According to r2SCAN+rVV10, a (102)-oriented Li2BeI4 surface (#82) has a surface energy of 0.26 J/m².

In experiments on MnO2 (I4/m), the volume is 11.43 Å³/atom (diffraction). At the r2SCAN+U level, hollandite-type MnO2 shows a volume of 11.3 Å³ per atom.

At the r2SCAN+rVV10 level, SrMg2P2 (#164) shows a bulk modulus of 60 GPa.

According to r2SCAN+rVV10, CaLa2Te4 (#122) has a density of 6.13 g/cm³, an energy above competing phases of 19 meV/atom and a cohesive energy of 4.83 eV/atom.

At the DFT-r2SCAN level, CoPd8 (#139) shows a largest atomic moment of 2.36 μB, a magnetisation of 0.42 T, a size of the spin polarisation at Fermi level of 48 % and a lead of parallel spins over the best other order of 63 meV per magnetic atom.

According to r2SCAN+rVV10, the (100) surface of NdPtAl3 (I4mm) has a surface energy of 1.69 J/m².

At the r2SCAN+U level, MgCrV(PO4)2F2 (#2) shows a bulk modulus of 105 GPa.

At the DFT-HSE06 level, Ca3SiBr2 (#12) shows a calculated least direct gap of 1.30 eV.